Computed values

## PbSnF2Br2 (P4mm), on the lattice of PbSnF2Cl2
DFT (PBE) results
mean electron mass: 0.37 m_e

## trigonal In$_3$PAs$_2$ (P3m1)
PW91 results
theoretical band gap: 0.00 eV
observed: In3PAs2 (alloy, F-43m): band gap 0.7 eV (0 K, transmission edge and photoluminescence)

## rhombohedral Tl$_2$Cr$_3$TaO$_8$ (R-3m)
r2SCAN meta-GGA results
net moment: 0.00 μB/atom

## InGaSb2 (P3m1)
DFT-LDA results
energy of formation: -0.09 eV/atom

## tetragonal ordered CdS$_{0.4}$Se$_{0.2}$Te$_{0.4}$ (I-4m2), uniaxially strained by -2.4% along [001]
PBE+D3(BJ) results
theoretical smallest direct gap: 0.453 eV

## hexagonal ordered W$_{0.5}$Mo$_{0.5}$PCl (P-6m2)
PBE+D3(BJ) results
lowest optical phonon at the zone centre (negative if imaginary): 35.59 cm⁻¹

## NaCl-type AgI
PET-OMat-S (machine-learned potential) results
bulk modulus: 35 GPa
observed: bulk modulus 26 GPa (B1, 298 K, high-pressure phase, extrapolated to zero pressure, Birch-Murnaghan fit with K0' assumed 5.4, high-pressure X-ray diffraction)

## W3Mo2Si10 (C2/m)
DFT (PBE) results
remark: doubtful: it includes the strain energy of another functional's geometry
energy of formation: -0.39 eV/atom

## monoclinic In$_3$B$_4$P$_7$ (Cm), under 2 GPa pressure
r2SCAN+rVV10 results
lattice constant a: 9.562 Å
lattice constant b: 6.876 Å
lattice constant c: 9.508 Å
density: 3.692 g/cm³
mean distance to the nearest neighbour: 1.976 Å
mean distance from the P site to its first shell of neighbours: 1.914 Å

## monoclinic Sc$_5$GaN$_6$ (C2/m)
r2SCAN+rVV10 results
remark: doubtful: it includes the strain energy of another functional's geometry
energy of formation: -1.93 eV/atom

## hexagonal LiAlPI (P6$_3$mc), (0001) plane strained biaxially by -1%
PET-MAD-S 1.6 (machine-learned potential) results
volume: 26.1 Å³/atom

## cubic Laves phase YAl$_2$, (001) plane strained biaxially by -1%
PET-MAD-S 1.6 (machine-learned potential) results
remark: without LO-TO splitting
top optical phonon: 375 cm-1

## InGaNAs (Pm)
DFT (PBEsol) results
density of states within about 0.4 eV of the Fermi level: 0.114 states/eV per atom

## trigonal Ho$_2$O$_2$Se (P-3m1)
DFT (PBE) results
net moment: 1.60 μB/atom

## Si2GeO6 (C222), -0.8% uniaxial strain along [100]
PET-OMat-S+D3(BJ) (machine-learned potential) results
volume: 14.7 Å³/atom

## tetragonal Fe$_6$GaSi (P4/mmm), under 10 GPa pressure
DFT (PBEsol) results
net moment: 1.61 μB/atom